1. α-PbO2-type SnO2: HSEsol calculated Eg^dir 3.081 eV, median optical transition energy 10.86 eV; vs experiment: SnO2 (Pbcn): band gap 3.74 eV (film, optical transmission)
2. ZrCoNiZn in F222, #22, +3% biaxial strain in the (110) plane: DFT-HSE06 density of states within about 0.2 eV of the Fermi energy 0.313 states/eV per atom, average electron speed at the Fermi level 5.908 10⁵ m/s
3. C6H2F4O2 in P21/c, #14, +3% biaxial strain in the (010) plane: r2SCAN+D3(BJ) calculated density 2.035 g/cc, mean nearest-neighbour (NN) spacing 1.239 angstrom, εzz (z normal to the (010) plane) -3.673 %
4. Pb2Hg2SSe3 in Cm, #8: B3PW91 calculated VBM–CBM gap 0.89 eV
5. Nb3MoRu2 in P4/mmm, #123, -1.5% uniaxial strain along [001]: revTPSS volume per atom 15.8 Å^3/atom
6. Nb2MoO8 in Cmm2, +3% biaxial strain in the (001) plane: N12-SX calculated VBM–CBM gap 2.60 eV
7. NaInSe2 in I-42d, #122: DFT-HSE06 calculated Eg^dir 2.429 eV
8. La2GeCl2 in R-3m, #166: r2SCAN+D3(BJ) hole effective mass mh* harmonically averaged over directions 0.878 mₑ
9. Ir3Co in C2/m, spins 120° spiral: DFT (LDA) maximum local spin moment 0.062 Bohr magnetons
10. HfRuRhIn in P-43m, #215: DFT (LDA) (remark: doubtful: it includes the strain energy of another functional's geometry) E_form -0.66 eV/atom
11. FePd3 in P4/mmm, #123: rVV10 density of states within about 0.4 eV of the Fermi energy 1.123 states/eV per atom, maximum local spin moment 3.329 Bohr magnetons, MCA energy (positive for easy-axis anisotropy) 0.012 meV atom⁻¹, magnetocrystalline anisotropy constant K (K > 0 for an easy axis) 0.124 MJ/m³, atomic orbital magnetic moment (most magnetic element) 0.076 Bohr magnetons; vs experiment: FePd3 (Pm-3m): ordered moment 2.86 μB (for Fe, ordered alloy, neutron diffraction)
12. HfZrB2 in P4/mmm, #123, on the lattice of HfZrC2: PET-MAD-S 1.6 (machine-learned potential) (remark: without LO-TO splitting) highest optical phonon frequency at Γ 553 cm^-1
13. Zr2AgNi3In2 in P-4m2, #115, +3% uniaxial strain along [001]: DFT-r2SCAN volume per atom 16.5 Å^3/atom
14. BaSnF6 in Fm-3m, #225, -1.6% biaxial strain in the (111) plane: evGW@r2SCAN calculated Eg^dir 11.89 eV
15. C16H30Si2 in P-1, at 1.5 GPa: r2SCAN+D4 hole effective mass mh* harmonically averaged over directions 2.563 mₑ
16. Ga7AlTe2Se6 in P3m1, #156, +2% uniaxial strain along [1-100], other dimensions held: GLLB-SC hole effective mass mh* harmonically averaged over directions 0.361 mₑ
17. Sr3CaZn4O8 in Pm, #6: SevenNet-l3i5 (machine-learned potential) volume per atom 13.9 Å^3/atom
18. TiPt2S3Se3 in P3m1, #156, on the lattice of ZrPt2S3Se3: HSE06+D3 calculated VBM–CBM gap 0.78 eV
19. Ag2Sb2SeS5 in Cm, #8: SevenNet-0 (machine-learned potential) volume per atom 26.2 Å^3/atom
20. PuRhAl in P-62m, #189: DFT-r2SCAN (remark: not the ground state) density of states within about 0.2 eV of the Fermi energy 1.190 states/eV per atom, spin polarization ratio near the Fermi energy 36.01 %, maximum local spin moment 5.023 Bohr magnetons
21. PtInGa in P4/nmm, #129: DFT-PBEsol (remark: without LO-TO splitting) highest optical phonon frequency at Γ 188 cm^-1
22. Ti2W7 in P-3m1, #164, on the lattice of Hf2W7: PBEsol+DMFT maximum dynamically screened moment of a d shell in the paramagnetic state 0.106 Bohr magnetons, maximum instantaneous local moment of a d shell 1.584 Bohr magnetons, quasiparticle mass enhancement 1/Z 1.046
23. nitronium nitrate (N2O5) in P63/mmc: r2SCAN+D4 (remark: doubtful) hole effective mass mh* harmonically averaged over directions 3.200 mₑ
24. W3MoO12 in Cm, #8: DFT (LDA) (remark: doubtful: it includes the strain energy of another functional's geometry) E_form -2.46 eV/atom